Computed values

crystal, symmetry, case, method, remark, calculated band gap [eV], lab value
ordered Al0.5Ga0.5Sb, "P3m1, no. 156", -, GW (G0W0 from PBE), -, 0.74, -
Ag1 O1 Rb1, "I4/mmm, no. 139", "(001) biaxial strain, ε = -1.5%", revPBE+D3(BJ), -, 1.64, -
S1 Se1 Sn1, "P2/m, no. 10", "ε_[001] = +1%, uniaxial", B3LYP, -, 1.79, "S1 Se1 Sn1 (alloy, P-3m1): band gap = 1.59 eV (nanostructure, diffuse reflectance)"
wurtzite boron phosphide, "P63mc, no. 186", -, GGA-PBE, -, 1.03, BP (F-43m): band gap = 2.0 eV (298 K)
S1 Sb2 Se1 Te1, "R3m, no. 160", "-2.25% biaxial strain parallel to (0001), zero out-of-plane strain", PBE0, "doubtful: the step to a band edge, which was taken from another method's bands, may not hold here", 0.73, -
Au1 Te2 Tl1, "I-4m2, no. 119", "(001) biaxial strain, ε = -2.25%", r²SCAN, -, 0.00, -
C2 La1 Nb1, "R-3m, no. 166", -, r²SCAN, -, 0.00, -
Hf1 Se6 Te2 W3, "P-6m2, no. 187", -, rev-vdW-DF2, -, 0.00, -
Cr1 Si2 V1, "P21, no. 4", -, r²SCAN, -, 0.00, -
Hf1 S7 Se1 Sn3, "Pm, no. 6", "ε_[100] = +2%, uniaxial", B3LYP, "doubtful: the step to a band edge, which was taken from another method's bands, may not hold here", 0.81, -
wurtzite gallium nitride, -, -, GW (G0W0 from PBE), -, 2.75, "band gap = 3.39 eV (2H, 300 K)"
Hf1 N1 Ti1, "Cmmm, no. 65", "ε_[010] = -2.4%, uniaxial", r2SCAN+SOC, -, 0.00, -
cubic antiperovskite trisodium oxybromide, -, -, r²SCAN, -, 2.39, -
Hf2 O8 Si1 Sn1, "I-4m2, no. 119", -, PBEsol+U, -, 3.47, -
ordered PbSe0.25Te0.75, "R-3m, no. 166", -, HSE, -, 1.14, -
Li1 O6 Rb1 Ta2, "R32, no. 155", in the unit cell of KLiTa2O6, HSE06@PBE, -, 4.26, -
hafnium carbide (HfC), "P-6m2, no. 187", -, r²SCAN, -, 0.00, -
2H-SiC, P63mc, "+2% biaxial strain in the (11-20) plane, other dimensions held", revPBE, -, 2.27, "unstrained SiC (2H, P63mc): band gap = 3.2 eV"
N8 Si3 Zr3, "R3, no. 146", -, revPBE, -, 2.47, -
Pb4 Pt1, "P4/nbm, no. 125", "-2.25% biaxial strain parallel to (100), zero out-of-plane strain", SCAN, -, 0.00, "unstrained Pb4 Pt1 (P4/nbm): band gap = 0 eV (a metal, no gap)"
Rb2Au2Zr2PN3, Fmm2, -, vdW-DF-cx, -, 0.74, -
β1-PdZn, -, -, RPBE, -, 0.00, -
Br2 Cu1 Li1, "P-4m2, no. 115", "(001) biaxial strain, ε = -1.5%", GW (G0W0 from PBE), -, 3.16, -
YAlO3, R-3c, -, r²SCAN, -, 5.67, -